Computed values

We ran RPA on vysotskite (PdS) in P4_2/m (r²SCAN-relaxed geometry) and found that its E_f is -0.4 eV per atom. Experimentally, PdS (P42/m) has a formation enthalpy of -75 kJ/mol, or -0.389 eV/atom.
We ran B3LYP on A15 Cr3Si and found that its E_f is 0.1 eV per atom. As measured, it has a formation enthalpy of -30 kcal/mol (298 K).
We ran rev-vdW-DF2 on cubic GaN and found that its E_f is -0.6 eV per atom. In experiments on GaN (P63mc), the formation enthalpy is -100 kJ/mol.
We ran DFT-LDA on Ba2GdInSe5 in Cmc21 and found that its E_f is -1.7 eV per atom.
We ran PET-MAD (a learned potential that was trained on r2SCAN), at its own relaxed structure and not DFT's on HfAu3 in Pmmn and found that its E_f is -0.5 eV per atom.
We ran B3LYP on pyrite-type NiS2 in Pa-3 and found that its E_f is -0.5 eV per atom. Experimentally, NiS2 (Pa-3) has a formation enthalpy of -131.4 kJ/mol (298 K).
We ran revPBE on LiYF4 in I41/a and found that its E_f is -3.6 eV per atom.
We ran PET-OMATPES (a learned potential that was trained on r2SCAN), at its own relaxed structure and not DFT's on cattierite (CoS2) and found that its E_f is -0.5 eV per atom. In experiments on it, the formation enthalpy is -152.1 kJ/mol (cubic, 298 K).
We ran revPBE on corundum-type Mg4Ta2O9 in P-3c1 and found that its E_f is -2.7 eV per atom.
We ran MS2 on Ca2N in R-3m and found that its E_f is -0.8 eV per atom.
We ran BEEF-vdW on CaI2 in P-3m1 and found that its E_f is -1.7 eV per atom. In experiments on CaI2 (P-3m1), the formation enthalpy is -535 kJ/mol (298 K).
When KFeO2 in Pbca is calculated with GGA-PBE, the E_f is -1.5 eV per atom. Experimentally, it has a formation enthalpy of -691 kJ/mol (298 K, thermochemical tables).